Simulation summary

| crystal | symmetry | functional | result | observed |
|---|---|---|---|---|
| Si$_2$AsH | Pnma | HSE06 | calculated direct gap E$_g$^dir 2.12 eV | - |
| MgLa$_2$O$_4$ | Cmce | HSE06 | calculated direct gap E$_g$^dir 4.56 eV | - |
| ScSbO$_4$ | P2/c | HSE06 | calculated direct gap E$_g$^dir 4.93 eV; calculated density 5.50 g cm⁻³ | - |
| AgLuS$_2$ | I4$_1$md | HSE06 | calculated direct gap E$_g$^dir 3.30 eV | - |
| AgGaGeTe4 | I-4 | r2SCAN+rVV10 | calculated direct gap E$_g$^dir 1.05 eV | - |
| SnGaKO$_4$ | P2$_1$/m | r²SCAN | calculated direct gap E$_g$^dir 3.62 eV | - |
| PbCsPS$_4$ | Pnma | r2SCAN+rVV10 | calculated direct gap E$_g$^dir 2.69 eV | - |
| NbAu$_3$Se$_4$ | P$\bar{4}$3m | r2SCAN+rVV10 | calculated direct gap E$_g$^dir 1.11 eV | - |
| SnWO4 | Cc | HSE06 | calculated direct gap E$_g$^dir 3.33 eV | SnWO4 (β (cubic), P213): band gap = 2.7 eV (direct, approximate) |
| CsHfO(AsO4) | Pna2_1 | r²SCAN | calculated direct gap E$_g$^dir 4.60 eV | - |
| Pb5Po3Se2 | R-3m | HSE06 | calculated direct gap E$_g$^dir 0.66 eV | - |
| ordered LiBr$_{0.75}$Cl$_{0.25}$ | R$\bar{3}$m | HSE06 | calculated direct gap E$_g$^dir 6.35 eV | - |
| potassium tetrafluoroaluminate | Cm | HSE06 | calculated direct gap E$_g$^dir 9.38 eV | - |
| Pb$_2$RaF$_6$ | Immm | HSE06 | calculated direct gap E$_g$^dir 6.26 eV; calculated band gap with SOC 5.40 eV; calculated density 7.36 g cm⁻³; energy relative to competing phases 12 meV/atom | - |
| Cd$_4$KAs$_3$ | P4/mmm | HSE06 | calculated direct gap E$_g$^dir 0.51 eV | - |
| TaSn$_2$ScO$_6$ | R3 | HSE06+D3 | calculated direct gap E$_g$^dir 3.38 eV; calculated density 5.86 g cm⁻³; energy relative to competing phases 113 meV/atom | - |
| H$_3$F$_6$N | R3 | HSE06 | calculated direct gap E$_g$^dir 9.39 eV | - |
| OsSbTe | P21/c | HSE06 | calculated direct gap E$_g$^dir 1.77 eV | - |
| ScSeCl | Pmmn | HSE06 | calculated direct gap E$_g$^dir 2.39 eV | - |
| α-palladium chloride | Pnnm | r2SCAN+rVV10 | calculated direct gap E$_g$^dir 1.08 eV | - |
| anti-Ruddlesden-Popper Bi$_2$Ba$_4$O | - | HSE06 | calculated direct gap E$_g$^dir 1.08 eV; calculated density 6.24 g cm⁻³; energy relative to competing phases 6 meV/atom | - |
| lutetium borate | C2/m | HSE06 | calculated direct gap E$_g$^dir 6.31 eV | - |
| K$_3$NbOHF$_7$ | C2/c | HSE06 | calculated direct gap E$_g$^dir 6.31 eV | - |
| anatase hafnia | - | HSE06 | calculated direct gap E$_g$^dir 6.39 eV | HfO2 (monoclinic, P21/c): smallest direct gap = 5.61 eV (powder, 300 K, diffuse reflectance) |
| Ba2ZrS4 | I4/mmm | HSE06 | calculated direct gap E$_g$^dir 1.56 eV | - |
| magnesium tin nitride | P$\bar{4}$m2 | HSE06 | calculated direct gap E$_g$^dir 2.03 eV; calculated density 5.15 g cm⁻³ | MgSnN2 (alloy, Fm-3m): band gap = 2.3 eV |
| Ag$_2$KSbS$_4$ | I$\bar{4}$2m | HSE06 | calculated direct gap E$_g$^dir 2.07 eV; calculated band gap with SOC 1.27 eV | - |
| AlYSb$_2$O$_8$ | P2/c | HSE06 | calculated direct gap E$_g$^dir 4.02 eV; calculated density 6.05 g cm⁻³ | - |
| demicheleite-(Br) (bismuth sulfobromide) | Pnma | HSE06 | calculated direct gap E$_g$^dir 2.78 eV | BiSBr (Pnma): smallest direct gap = 2.25 eV (nanostructure, optical absorption) |
| Cs$_2$H$_2$S | P4mm | HSE06 | calculated direct gap E$_g$^dir 4.15 eV | - |
| GaSbCl | P$\bar{3}$m1 | r2SCAN+rVV10 | calculated direct gap E$_g$^dir 0.57 eV | - |
| ilmenite-type VCuO$_3$ | R$\bar{3}$ | r²SCAN | calculated direct gap E$_g$^dir 0.75 eV | - |